N3VZr2 in P-3m1, C incorporated on the N sublattice (next to 3 V and 3 Zr), substitution level 1/12 by rev-vdW-DF2 (remark: doubtful: it includes the strain energy of another functional's geometry) => substitutional energy 1.26 eV
BFe in Pnma by r2SCAN meta-GGA => DOS within ~0.2 eV of EF 0.604 states/eV per atom, spin polarization ratio near the Fermi energy -32.30 %, highest spin moment of any atom 1.901 μ_B; vs experiment: ordered moment = 1.1 μB (for Fe, 4 K, magnetisation)
In2NP in P3m1, (11-20) surface, 9.5 Å film by DFT (PBE) => ionisation energy 4.96 eV
Li4Mg in C2/m, (100) surface, 13.7 Å film by DFT (PBE) (remark: doubtful: it includes the strain energy of another functional's geometry) => surface energy per unit area 0.56 J m-2
HfS2Se2Te2Zr2 in C2, Ta incorporated on the Zr sublattice (site 1 of 2), substitution level 1/6 by rVV10 => DOS within ~0.4 eV of EF 0.285 states/eV per atom
CoFe, (100) film, about 8 Å thick, with Ru for the outermost Fe by DFT (PBE) => average distance from each atom to its closest neighbor 2.423 angstrom, vertical distance between the top and bottom atoms 7.188 angstrom, substituent–host nearest-neighbor distance in the film 2.461 angstrom
Ga5Al3N3SbAs4 in P3m1 by SevenNet-0 (machine-learned potential) => E_f -0.20 eV atom⁻¹
PdSi2Ti in Pmn21, neutral Pd-on-Ti antisite defect, relative to the pure elements, supercell of 32 atoms by DFT (PBE) (remark: doubtful: it includes the strain energy of another functional's geometry) => energy of formation 1.31 eV
SrCaSbI in P4/mmm by PET-MAD-S 1.6+D3(BJ) (machine-learned potential) (remark: without LO-TO splitting) => maximum zone-center phonon frequency (no LO-TO splitting) 178 1/cm
CaCsH3 in R-3m, Y incorporated on the Ca sublattice, -1% biaxial strain in the (111) plane (indexed on the ordered cell), 1 in 7 by DFT-LDA => substitutional energy 0.83 eV
B2Mo3 in P4/mbm, neutral vacancy on the Mo sublattice (12-fold site), supercell size: 30 atoms by DFT (PBE) => average displacement of first-nearest-neighbor atoms away from the defect site -0.040 angstrom, maximum host-atom displacement Δr_max 0.066 angstrom
alpha-cristobalite SiO2 in P41212, (100) surface, 10.1 Å film by DFT (PBE) => theoretical smallest direct gap 2.373 eV; vs experiment: bulk SiO2 (P42/mnm): optical gap = 8.75 eV (single crystal, 290 K, optical absorption threshold)
Ge2SSe in P21/m by WC (remark: doubtful: it includes the strain energy of another functional's geometry) => E_f -0.27 eV atom⁻¹
Al2AsGa3Sb4 in Cm by DFT (PBE) (remark: doubtful: it includes the strain energy of another functional's geometry) => E_f -0.20 eV atom⁻¹
ordered CdSe0.75Te0.25 in P3m1, Al incorporated on the Cd sublattice (site 2 of 4), substitution level 1/16 by r2SCAN meta-GGA => substitutional energy 0.55 eV
Si2W, (0001) film, t ≈ 9 Å, outermost Si atoms replaced with As by DFT (PBEsol) => DOS within ~0.2 eV of EF 0.620 states/eV per atom